Formula & Symmetry & System & Functional & V/N [Å³/atom] & measured \\
\hline
PoAsBr & P3m1 & - & r²SCAN+D3(BJ) & 29.1 & - \\
AgNi$_{3}$Al$_{4}$ & P4/mmm, #123 & - & r²SCAN+rVV10 & 12.7 & - \\
ZnPbTi$_{4}$N$_{2}$ & P$\bar{6}$m2, #187 & biaxially strained by +1.6% in the (0001) plane & r²SCAN+SOC & 14.3 & - \\
Sr3CaO4 & Pm-3m & - & hybrid DFT (HSE06) & 16.5 & - \\
PbMn$_{2}$F$_{6}$ & P$\bar{3}$1m, #162 & - & MACE-MPA-0 (machine-learned potential) & 16.6 & - \\
LaCoSn4 & Cmcm & - & DFT (r2SCAN) & 23.6 & - \\
PbSnCdSe$_{3}$ & Imm2, #44 & - & SevenNet-0 (machine-learned potential) & 27.1 & - \\
PbMg$_{4}$SSe$_{4}$ & R3m, #160 & - & DFT (r2SCAN) & 21.5 & - \\
Co$_{4}$NiVS$_{8}$ & R3m, #160 & - & PET-OMat-S (machine-learned potential) & 14.8 & - \\
Ni4VSi3 & Cmm2 & - & hybrid DFT (HSE06) & 11.3 & - \\
MgBr2 & I-42d & - & DFT (PBEsol) & 33.3 & - \\
MgPb$_{2}$ZnSe$_{4}$ & I$\bar{4}$, #82 & - & hybrid DFT (HSE06) & 31.4 & - \\
C$_{4}$H$_{10}$NO$_{5}$Re & Pca2$_{1}$, #29 & external pressure of 1 GPa & r²SCAN+D3(BJ) & 8.7 & C4H10NO5Re (Pca21) at ambient pressure: volume = 9.40 Å³/atom (100 K, diffraction) \\
Ta$_{6}$FeSb$_{2}$ & P$\bar{6}$2m, #189 & - & AM05 & 17.5 & - \\
La6ZrNbBi10 & P-31m & - & PET-OMAD-S (machine-learned potential) & 29.1 & - \\
PN$_{2}$Cl$_{5}$ & P1, #1 & external pressure of 1.5 GPa & HSE06+D3 & 23.7 & - \\
Ta2SiSeTe & P3m1 & -2% uniaxial strain along [1-100] & rev-vdW-DF2 & 21.5 & - \\
Y$_{2}$FeO$_{4}$ & I4/mmm, #139 & - & DFT (r2SCAN) & 12.1 & - \\
Fe$_{2}$Pt$_{5}$Zn & I4/mmm, #139 & - & MACE-MPA-0 (machine-learned potential) & 14.6 & - \\
LaYAl$_{2}$O$_{6}$ & P4/mmm, #123 & - & DFT (PBEsol) & 10.3 & - \\
AlAsO4 & C2221 & - & DFT (r2SCAN) & 15.2 & AlAsO4 (P3121): volume = 13.68 Å³/atom (diffraction) \\
Pb$_{2}$TcO$_{4}$ & I4/mmm, #139 & - & MACE-MPA-0 (machine-learned potential) & 14.3 & - \\
NaInSe$_{2}$ & R$\bar{3}$m, #166 & - & DFT (PBEsol) & 23.8 & volume = 23.79 Å³/atom (diffraction) \\
Hf3Zr6Ti3Fe2Se4 & P31m & at 3 GPa & DFT (PBEsol) & 17.4 & - \\